First-principles data

Experiment gives KMgPO4·6H2O (Pmn21) a volume of 9.47 Å³/atom (diffraction). r2SCAN gives KMgPO$_{4}$·6H$_{2}$O (Pmn2$_{1}$) a cell volume per atom of 9.3 Å³ per atom.
r²SCAN+rVV10 gives NH$_{4}$K$_{3}$I$_{4}$ (I$\bar{4}$3m) a cell volume per atom of 25.7 Å³ per atom.
r²SCAN+rVV10 gives Li$_{2}$PtBi (F$\bar{4}$3m) a cell volume per atom of 17.0 Å³ per atom.
r²SCAN+rVV10 gives Cu4Br3Cl (P-43m) a cell volume per atom of 21.3 Å³ per atom.
r²SCAN+rVV10 gives Sr$_{3}$Sn$_{4}$Se$_{7}$ (C2) a cell volume per atom of 28.8 Å³ per atom.
When CsSnCl3 (Pm-3m) is measured, the volume is 33.35 Å³/atom (diffraction). r²SCAN+rVV10 predicts that cubic perovskite cesium tin chloride has a cell volume per atom of 33.7 Å³ per atom.
As measured, InPO4 (Cmcm) has a volume of 11.75 Å³/atom (diffraction). PBEsol predicts that CrVO4-type InPO4 (Cmcm) has a cell volume per atom of 12.2 Å³ per atom.
r2SCAN gives Ni2Ga2Si (P-3m1) a cell volume per atom of 13.0 Å³ per atom.
PBE gives Sc$_{3}$Ir (Pm$\bar{3}$m) a cell volume per atom of 19.7 Å³ per atom.
PBEsol predicts that Ti$_{4}$Ga$_{2}$C$_{3}$ (R$\bar{3}$m) has a cell volume per atom of 12.5 Å³ per atom.
r2SCAN gives Y$_{2}$ThCu$_{4}$ (Imm2) a cell volume per atom of 20.6 Å³ per atom.
r2SCAN predicts that La$_{3}$Pt$_{9}$H (R3m) (no spin) has a cell volume per atom of 18.2 Å³ per atom.
Experimentally, ZrS (P4/nmm) has a volume of 19.88 Å³/atom (diffraction). r2SCAN gives ZrS (P4/nmm) a cell volume per atom of 18.0 Å³ per atom.
r2SCAN predicts that Cu$_{2}$Ga$_{2}$Al (P$\bar{3}$m1) has a cell volume per atom of 14.8 Å³ per atom.
r²SCAN+rVV10 gives LaNCl (C2/m) a cell volume per atom of 20.1 Å³ per atom.
HSE06 predicts that NaLiS (P4/nmm) has a cell volume per atom of 17.4 Å³ per atom.
r²SCAN+rVV10 predicts that LiVSe$_{2}$ (P6$_{3}$/mmc) (no spin) has a cell volume per atom of 16.7 Å³ per atom.
r2SCAN predicts that SbOCl (P21/c) has a cell volume per atom of 21.4 Å³ per atom.
r²SCAN+rVV10 predicts that MgMo$_{3}$S$_{4}$ (P$\bar{1}$) has a cell volume per atom of 17.5 Å³ per atom.
r2SCAN gives InTaN$_{2}$ (R$\bar{3}$m) a cell volume per atom of 14.2 Å³ per atom.
r²SCAN+rVV10 gives GdOI (P4/nmm) a cell volume per atom of 24.1 Å³ per atom.
r2SCAN gives CaPd$_{3}$ (P6$_{3}$/mmc) (no spin) a cell volume per atom of 17.2 Å³ per atom.
r²SCAN+U predicts that Sr2CuFeO5 (Pmmm) has a cell volume per atom of 12.5 Å³ per atom.
r²SCAN+rVV10 predicts that InGaTeO6 (P312) has a cell volume per atom of 11.3 Å³ per atom.